Computed values

* orthorhombic CuGeO<sub>3</sub> in Pmma, No. 51: r2SCAN compression modulus 49 GPa [lab value: bulk modulus 40 GPa]
* BaYCuSe3 in Pnma: r2SCAN compression modulus 45 GPa
* Zr<sub>3</sub>YN<sub>4</sub> in P6<sub>3</sub>/mmc, No. 194: r2SCAN compression modulus 237 GPa
* PbBa<sub>2</sub>O<sub>3</sub> in P2<sub>1</sub>3, No. 198: r2SCAN compression modulus 43 GPa
* VRb<sub>2</sub>Se<sub>3</sub> in C2/m, No. 12: r2SCAN compression modulus 17 GPa
* Mg2TiO3 in P-6m2: r2SCAN compression modulus 193 GPa
* SnKF<sub>3</sub> in P-1, No. 2: r2SCAN+rVV10 compression modulus 24 GPa
* Cd<sub>3</sub>MgY<sub>2</sub>As<sub>2</sub>Se<sub>4</sub> in Pm, No. 6: r2SCAN+rVV10 compression modulus 58 GPa
* YCo14Ni6Al2B6 in R3m: r2SCAN compression modulus 216 GPa
* ScB<sub>2</sub>C<sub>2</sub> in Pbam, No. 55: r2SCAN compression modulus 199 GPa
* MgSO<sub>4</sub> in Pnma, No. 62: r2SCAN compression modulus 77 GPa [lab value: MgSO4 (Cmcm): bulk modulus 64.11 GPa (neutron powder diffraction to 6.4 GPa at room temperature)]
* CrFeO<sub>3</sub> in R3c, No. 161: r2SCAN+U compression modulus 224 GPa
* W<sub>7</sub>Ta in Im-3m, No. 229: r2SCAN compression modulus 309 GPa
* Mo<sub>7</sub>WY<sub>8</sub>O<sub>24</sub> in P1, No. 1: r2SCAN+U compression modulus 186 GPa
* FeHfB<sub>2</sub>O<sub>6</sub> in P-1, No. 2: r2SCAN+U compression modulus 159 GPa
* SbAs<sub>7</sub>O<sub>20</sub> in P1, No. 1: r2SCAN+rVV10 compression modulus 92 GPa
* Fe2OsAlGe2 in I4mm: r2SCAN compression modulus 147 GPa
* Be<sub>2</sub>P<sub>2</sub>O<sub>7</sub> in Pnma, No. 62: r2SCAN compression modulus 61 GPa
* NaBa3SrSiS4 in I-4: r2SCAN compression modulus 38 GPa
* CsZnAmS3 in Cmcm: r2SCAN compression modulus 27 GPa
* Al<sub>13</sub>Ta<sub>2</sub>Hf<sub>2</sub>NaSi in P4/nmm, No. 129: PBEsol compression modulus 96 GPa
* Rh<sub>2</sub>BiTe<sub>3</sub> in P2<sub>1</sub>/m, No. 11: r2SCAN compression modulus 75 GPa
* Hf<sub>3</sub>Ti<sub>3</sub>C<sub>4</sub>Bi<sub>2</sub> in P3m1, No. 156: r2SCAN compression modulus 152 GPa
* Be<sub>4</sub>Zn<sub>3</sub>CdSe<sub>8</sub> in P-42m, No. 111: r2SCAN compression modulus 70 GPa